Computed values

- AlLaO6SnTi (space group #216), +2% [111] uniaxial strain: SCAN strain energy -19.75 meV per atom, uniaxial stress σ (positive in tension) 1.840 GPa
- cubic Br3CsPb (space group #221), +0.8% [111] uniaxial strain: PBEsol directional harmonic mean hole mass ⟨1/m_h*⟩⁻¹ 0.134 m_0, strain energy 0.096 meV per atom, uniaxial stress σ (positive in tension) 0.091 GPa [measured: unstrained Br3CsPb (Pnma): hole mass 0.24 m_e (single crystal, angle-resolved photoelectron spectroscopy)]
- YLuSi2O7 (space group C2): r²SCAN volume 12.8 Å3/atom
- Se8SnTi2V (space group #164), (0001)-plane biaxial strain: -3.6%, cell clamped out of plane: LDA magnetic moment per atom 0.05 μB per atom
- ScHf2Nb (space group Pmm2): optB88-vdW average DOS within approximately ±0.2 eV of the Fermi level 0.947 states/eV per atom, mean Fermi speed 2.911 10⁵ m/s
- cubic O3SrTi, uniaxial strain ∥ [001]: +1.5%, transverse dimensions constant: PBE avg. NN distance r_NN 2.140 Å, shortest Sr nearest-neighbour distance 2.787 Å, distance from Sr to its farthest first-shell neighbor 2.808 Å
- CuO3Ta (space group #167): PBEsol+U conduction-band effective mass 0.58 m_0
- FeLiNO4 (space group #62): PBEsol (remark: not the ground state) computed band-gap energy 0.00 eV
- L12-ordered Fe3Pt, (001) biaxial strain, ε = -1%: r²SCAN (remark: without LO-TO splitting) highest phonon wavenumber at q = 0 (without LO–TO splitting) 277 cm^-1
- YSc2GaN4 (space group Cm): PET-MAD-S 1.6 (machine-learned potential) lowest zone-centre optic mode frequency (negative when imaginary) 93.19 cm^-1
- spinel CdCr2S4 (space group #227), ferromagnetic: LDA+U magnetic moment per atom 0.86 μB per atom [measured: CdCr2S4 (spinel, Fd-3m): saturation moment per atom 0.843 μB]
- CCo3Pt3 (space group #227): PBE magnetic moment per atom 0.80 μB per atom
- ordered GaP0.875Sb0.125 (space group #8): WC directional harmonic mean hole mass ⟨1/m_h*⟩⁻¹ 0.178 m_0
- ordered HgS0.8Se0.2 (space group #119): PBEsol theoretical density 7.691 g/cm^3, avg. NN distance r_NN 2.561 Å, cell length a 4.202 Å, average Hg-site bond length (4 nearest neighbors) 2.570 Å
- Ru6W (space group #139): PBEsol computed band-gap energy 0.00 eV
- CdCl2-type NiCl2 (space group R-3m), at 1.5 GPa: PBE+D3(BJ) volume 18.6 Å3/atom [measured: NiCl2 (R-3m) at ambient pressure: volume 20.31 Å³/atom (diffraction)]